We ran r2SCAN meta-GGA on Al2PAs (No. 166) and found that its formation energy from the elements is -0.3 eV/atom.

When HfNb2N3 (No. 12) is calculated with DFT (PBEsol), the volumetric mass density is 10.39 g/cm³, the avg. NN distance r_NN is 2.189 angstrom, the unit-cell parameter a is 10.40 angstrom, the unit-cell edge length b is 3.114 angstrom, the unit cell dimension c is 8.842 angstrom and the β angle of the conventional unit cell is 114.9 °.

When stannite-type HgCu2SiTe4 (+1.5% strain along the [110] axis, no transverse cell relaxation) is calculated with PW91, the energy relative to the unstrained structure is 1.510 meV/atom and the axial stress under uniaxial loading (tensile positive) is 1.177 GPa.

Experimentally, unstrained MgS (Fm-3m) has a volume of 17.61 Å³/atom (diffraction). When MgS (P63mc) (-1% uniaxial strain along [1-100]) is calculated with DFT (PBE), the mean atomic volume is 23 Å^3/atom.

Measurements on unstrained InAs (cubic, F-43m) find a band gap of 0.35 eV (293 K). When zinc-blende InAs (F-43m) (-1.5% biaxial strain in the (001) plane) is calculated with HSE06 hybrid DFT, the calculated band-gap energy is 0.5 eV.

As measured, TiAl3 (I4/mmm) has a formation enthalpy of -149.6 kJ/mol (from fcc Al and alpha-Ti). We ran MACE-MPA-0 (machine-learned potential) on D022 titanium trialuminide and found that its formation energy from the elements is -0.4 eV/atom.

When LaPb2PS6 (No. 12) is calculated with DFT (PBE), the volumetric mass density is 5.343 g/cm³, the avg. NN distance r_NN is 2.459 angstrom, the unit-cell parameter a is 11.45 angstrom, the unit-cell edge length b is 6.895 angstrom, the unit cell dimension c is 7.147 angstrom and the β angle of the conventional unit cell is 121.2 °.

We ran PBE+D3(BJ) on GaIn3Se3S (No. 156) ((0001) biaxial strain, ε = +1%) and found that its mean atomic volume is 28 Å^3/atom.

We ran EAM (force field) on CuCoZr2 (No. 6) (remark: doubtful: it relaxed to a cell whose proportions differ from the given one's by over 8%) and found that its G_Hill is 36.05 GPa, its VRH-averaged elastic modulus E is 98.53 GPa, its Poisson's ratio ν_H in the Hill approximation is 0.367, its v_L (polycrystal) is 4.688 km/s, its isotropic aggregate V_S is 2.150 km/s and its Debye temperature (elastic) is 284.9 K.

We ran DFT (PBEsol) on PbGeZr2O6 (P4/mmm) and found that its calculated band-gap energy is 1.8 eV.

When Ga2In4P3Sb3 (No. 156) (in the In4Ga2As3Sb3 lattice) is calculated with DFT (PBEsol), the calculated band-gap energy is 0.0 eV.

When AgLi4I5 (No. 166) is calculated with r2SCAN meta-GGA, the electron effective mass m* is 0.66 m_0.

When Ag6TeSe5 (No. 156) (+0.75% axial strain in the [0001] direction) is calculated with DFT-LDA, the average DOS within approximately ±0.4 eV of the Fermi level is 0.338 states/eV per atom.

When FeCa3N3 (No. 176) ((0001) biaxial strain, ε = +0.5%) is calculated with r2SCAN meta-GGA, the average DOS within approximately ±0.4 eV of the Fermi level is 0.221 states/eV per atom and the largest atomic spin magnetic moment is 2.064 μ_B.

In the lab, TaP (I41md) shows a bulk modulus of 225 GPa (synchrotron XRD in a diamond anvil cell). We ran PET-MAD-S 1.6 (machine-learned potential) on tantalum monophosphide (No. 109) and found that its bulk modulus is 169 GPa.

When scandium orthoaluminate (No. 160) is calculated with r2SCAN meta-GGA, the electron effective mass m* is 2.26 m_0.

We ran DFT (PBE) on ZnMgO2 (No. 156) (+1.2% axial strain in the [0001] direction) and found that its ε_s is 8.

We ran DFT (PBEsol) on Cd4S3Se (P3m1) and found that its mean atomic volume is 26 Å^3/atom.

When ZnCdTe2 (No. 156) is calculated with PET-MAD-S 1.6 (machine-learned potential), the mean atomic volume is 32 Å^3/atom.

We ran GFN1-xTB (tight binding) on SiGe9 (No. 44) (remark: without LO-TO splitting) and found that its highest optical phonon frequency at Γ is 308 cm⁻¹.

We ran DFT (PBE) on HfGeO4 (Cmmm) (on the lattice of HfSiO4) and found that its avg. NN distance r_NN is 1.894 angstrom and its mean distance between the germanium site and the 6 closest atoms is 1.895 angstrom.

We ran r²SCAN+D3(BJ) on In2Ga6Te3Se5 (P3m1) (at 1 GPa) and found that its orientationally averaged effective hole mass (harmonic average) is 0.232 m_0.

When Bi2LiAgO6 (No. 146) is calculated with PBEsol+D3(BJ), the mean atomic volume is 13 Å^3/atom.

When CoPtCu (P3m1) (+4.5% biaxial strain in the (0001) plane) is calculated with DFT (PBE), the strain perpendicular to the (0001) plane is -3.243 %.

We ran PBE+D3(BJ) on Zr2N2ClBr (No. 25) ((001) biaxial strain, ε = +0.8%) and found that its lowest zone-center optical phonon frequency (negative if imaginary) is 56.81 cm⁻¹ and its average electronic part of the relative permittivity is 5.670.

We ran DFT (PBEsol) on a sheet of GeSe (+0.75% uniaxial strain along a shortest lattice vector) and found that its transverse in-plane strain ε_trans is -0.606 %.

When MnCo2Fe3 (No. 123) is calculated with revPBE, the magnetic moment is 2.1 Bohr magnetons per atom.

When Pb2Sn2Se3Te (No. 123) is calculated with B3LYP, the calculated band-gap energy is 0.0 eV.

When InSc2YN4 (No. 139) (-4.5% axial strain in the [110] direction) is calculated with HSEsol, the calculated band-gap energy is 1.4 eV.

When W2Mo2Se7Te (P3m1) (+3% biaxial strain in the (0001) plane) is calculated with HSE06@PBE, the calculated band-gap energy is 0.9 eV.

When MoCaPb2O6 (No. 225) is calculated with PBE+U (remark: without LO-TO splitting), the highest optical phonon frequency at Γ is 800 cm⁻¹.

When AgCs3O (No. 194) ((10-10) biaxial strain, ε = -1%) is calculated with MACE-MPA-0+D3(BJ) (machine-learned potential), the energy relative to the unstrained structure is 0.704 meV/atom and the half-trace of the in-plane stress tensor (compression negative) is -0.303 GPa.